First-principles data

| crystal | symmetry | system | functional | remark | result | expt. |
|---|---|---|---|---|---|---|
| tetragonal LaRu2P2 | I4/mmm, #139 | - | DFT-PBEsol | - | formation energy -1.09 eV/atom | - |
| Al2TeSe | R3m | - | PBE+D3 | - | computed band gap 0.94 eV | - |
| natisite-type Li2TiGeO5 | - | under 15 GPa pressure | DFT-PBEsol | - | hole mass (harmonic mean over directions) 1.367 m_e | - |
| tetragonal Na2LiInP2 | P-4m2, #115 | - | PET-OMAD-S (machine-learned potential) | - | formation energy -0.48 eV/atom | - |
| wurtzite indium(III) phosphide | - | +0.8% uniaxial deformation along [1-100] | HSE06@PBE | - | computed smallest direct gap 1.381 eV | InP (P63mc): band gap = 1.42 eV (nanostructure, 300 K, photoluminescence) |
| GeSb2O6 | P-31m | - | DFT-PBE | - | mean electron effective mass 0.48 m_e | - |
| trigonal InGa2N3 | P3m1, #156 | -2.4% uniaxial deformation along [1-100] | HSE06@PBE | - | computed band gap 1.46 eV | - |
| wurtzite gallium(III) nitride | - | +2.4% equibiaxial strain in (11-20) | PET-MAD-S 1.6+D3(BJ) (machine-learned potential) | - | energy relative to the unstrained cell 15.80 meV/atom; mean in-plane stress, positive in tension 9.140 GPa | - |
| monoclinic InGaAlP3 | Cm, #8 | - | DFT (r2SCAN) | - | formation energy -0.54 eV/atom | - |
| hexagonal GeSe (germanium monoselenide) | P6_3/mmc, #194 | - | SCAN | doubtful: it includes the strain energy of another functional's geometry | formation energy -0.09 eV/atom | GeSe (Pnma): formation enthalpy = -50.3 kJ/mol (298.15 K, fluorine combustion calorimetry) |
| orthorhombic Hf2SnGeO8 | Immm, #71 | -2.4% equibiaxial strain in (001) | DFT-PBE | - | lattice constant a 6.161 Å; lattice constant b 6.574 Å; lattice constant c 6.832 Å; density 8.116 g/cm³; mean distance to the nearest neighbour 1.959 Å; shortest distance from Sn to its first shell of neighbours 1.987 Å | - |
| tetragonal Zn2SeTe | P-4m2, #115 | - | DFT-PBE | - | lattice constant a 4.222 Å; lattice constant c 5.948 Å; density 5.284 g/cm³; mean distance to the nearest neighbour 2.553 Å | - |
| cubic KNaZn2F6 | Fm-3m, #225 | +3% uniaxial deformation along [001] | DFT-PBE | - | density 3.655 g/cm³; mean distance to the nearest neighbour 2.216 Å; shortest distance from K to its first shell of neighbours 2.874 Å; longest distance from K to its first shell of neighbours 2.929 Å; mean transverse strain -0.770 % | - |
| trigonal SbBN2 | P-3m1, #164 | +3% uniaxial deformation along [0001] | rev-vdW-DF2 | - | lattice constant a 2.861 Å; lattice constant c 16.32 Å; density 4.611 g/cm³; mean distance to the nearest neighbour 1.843 Å; shortest distance from B to its first shell of neighbours 1.652 Å; longest distance from B to its first shell of neighbours 1.652 Å | - |
| PdNi3SiGe3 | Pm | +1.2% uniaxial strain along [100] | MACE-MPA-0 (machine-learned potential) | - | volume 14.0 Å³/atom | - |
| tetragonal Ba2PbSn3O9 | P4/mmm, #123 | - | DFT-PBE | - | computed band gap 0.66 eV | - |
| tetragonal NbNiCo2 | P4/mmm, #123 | fixed NbRhCo2 cell | DFT (r2SCAN) | - | net magnetic moment 0.22 μB/atom | - |
| tetragonal Li2TaNbO6 | P4/m, #83 | - | RPBE | - | hole mass (harmonic mean over directions) 1.810 m_e | - |
| cubic V3WC4 | Pm-3m, #221 | - | MACE-MPA-0 (machine-learned potential) | - | formation energy -0.31 eV/atom | - |
| wurtzite zinc(II) sulfide | - | +2.4% uniaxial deformation along [11-20], cell otherwise fixed | Stillinger-Weber (force field) | - | lowest optical phonon at the zone centre (negative if imaginary) 80.38 cm⁻¹ | - |
| monoclinic Mn3SnP4O16 | Pm, #6 | - | PBE+U | - | net magnetic moment 0.54 μB/atom | - |
| rhombohedral ScZnAlO4 | R3m, #160 | biaxially strained by +1.5% in the (0001) plane, cell otherwise fixed | DFT-PBE | doubtful | hole mass (harmonic mean over directions) 1.843 m_e | - |
| orthorhombic CdZnSSe | Pmm2, #25 | - | DFT-PBE | without LO-TO splitting | highest zone-center phonon frequency 255 cm-1 | - |
| monoclinic Hf5SnN6 | C2/m, #12 | -1.2% equibiaxial strain in (010) | DFT-PBEsol | - | longest distance from Hf to its first shell of neighbours 2.297 Å; strain normal to the (010) plane 0.888 % | - |
| GeSiO4 | Pmma | - | SevenNet-0 (machine-learned potential) | - | formation energy -2.18 eV/atom | - |
| trigonal Ge2Sc2Te5 | P-3m1, #164 | P-3m1 atomic arrangement with 14% mixed pairs | rev-vdW-DF2 | - | formation energy -0.70 eV/atom | - |
| trigonal YAlB2N4 | P3m1, #156 | - | PBE+D3(BJ) | - | density 4.223 g/cm³; mean distance to the nearest neighbour 1.790 Å; lattice constant a 2.712 Å; lattice constant c 11.95 Å; mean distance from the Y site to its 3 nearest neighbours 2.204 Å | - |
| α-gallia | R-3c, #167 | biaxially strained by +1.6% in the (0001) plane, cell otherwise fixed | DFT-PBEsol | - | mean distance to the nearest neighbour 1.955 Å; shortest distance from O to its first shell of neighbours 1.955 Å; longest distance from O to its first shell of neighbours 2.102 Å | - |
| tetragonal AlNbRu2 | P4/mmm, #123 | - | DFT (r2SCAN) | - | volume 14.7 Å³/atom | AlNbRu2 (Fm-3m): volume = 14.43 Å³/atom (diffraction) |
| hexagonal MoPt | P-6m2, #187 | under 8 GPa pressure | DFT-PBEsol | - | lattice constant a 2.754 Å; lattice constant c 4.449 Å; density 16.54 g/cm³; mean distance to the nearest neighbour 2.734 Å; mean distance from the Mo site to its 12 nearest neighbours 2.744 Å | MoPt (phase not stated) at ambient pressure: density = 15.7 g/cm³ (approximate) |
| monoclinic GeSi7 | Pm, #6 | applied [010]–[100] shear of +4.5% | Tersoff (force field) | without LO-TO splitting | highest zone-center phonon frequency 535 cm-1 | - |
| Rb2ZrF6 | P-3m1 | - | PET-MAD-S 1.6 (machine-learned potential) | - | volume 17.2 Å³/atom | volume = 17.60 Å³/atom (diffraction) |